First-principles data

Task: estimate the optB88-vdW result for WSi2 (Fm-3m).
Answer: electronic density of states near the Fermi level (within about 0.2 eV) 0.766 states/eV per atom and energy relative to the P6222 phase 684.4 meV atom⁻¹

Q: What does vdW-DF-cx give for ZrTiTa4Si12 (P2)?
A: The electronic density of states near the Fermi level (within about 0.4 eV) is 0.258 states/eV per atom.

Task: estimate the MACE-MPA-0 (machine-learned potential) result for MgCd3Zn3O7 (Cm).
Answer: volume 14 Å^3/atom

Q: What does HSE06@PBE give for Y3InGa3AlN8 (Pm) (+3% uniaxial strain along [001], other dimensions held)?
A: The calculated electronic band gap is 2.1 eV.

Q: What does PBEsol give for HfZrSnO6 (P3m1)?
A: The formation energy per atom is -2.9 eV/atom.

Q: What does GFN1-xTB (tight binding) give for InGa2N3 (P3m1) (biaxial ε_∥ = -2%, (0001) plane)?
A: The total energy per atom referenced to zero strain is 6.607 meV atom⁻¹ and the average in-plane normal stress (+ tensile, − compressive) is -3.825 GPa.

Task: estimate the PBE result for Ni5Se8 (C2/m).
Answer: formation energy per atom -0.3 eV/atom

Q: What does PET-OMAD-S (machine-learned potential) give for Ta2WMo2 (Fmmm) (-1.6% uniaxial strain along [001])?
A: The total energy per atom referenced to zero strain is 2.544 meV atom⁻¹ and the longitudinal stress in uniaxial tension (+) or compression (−) is -3.187 GPa.

Task: estimate the PBE result for VTaNbC3 (C2/m) (C2/m site ordering, fraction of unlike pairs = 56%).
Answer: electronic density of states near the Fermi level (within about 0.4 eV) 0.440 states/eV per atom

Task: estimate the r2SCAN result for VTaC2 (P-6) (remark: doubtful: the average over energy may be far from the value at the Fermi level itself, and can even change the other way).
Answer: electronic density of states near the Fermi level (within about 0.4 eV) 0.442 states/eV per atom

Q: What does LDA give for InGa3N4 (P-43m)?
A: The calculated direct band gap is 1.166 eV.
Experiment gives In0.25Ga0.75N (alloy, wurtzite, P63mc) a band gap of 2.71 eV (film, spectroscopic ellipsometry).

Q: What does HSEsol give for cubic K3Sb?
A: The calculated direct band gap is 1.464 eV.
Experimentally, it has a band gap of 1.4 eV (cubic, p-type photocathode).